{"formula": "PbCu6O8", "sg": "Fm-3m", "xc": "r2SCAN+U", "calculated least direct gap [eV]": 0.95}
{"formula": "Sr2Ir2Zn", "sg": "P-3m1", "xc": "r2SCAN+rVV10", "bulk modulus [GPa]": 49}
{"formula": "Pr13In4As10", "sg": "Immm", "xc": "r2SCAN+rVV10", "shear modulus [GPa]": 40, "Young's modulus [GPa]": 101}
{"formula": "trirutile magnesium ditantalate", "xc": "DFT-r2SCAN", "bulk modulus [GPa]": 195, "experimental value": "bulk modulus = 205.8 GPa (powder, high-pressure synchrotron X-ray diffraction)"}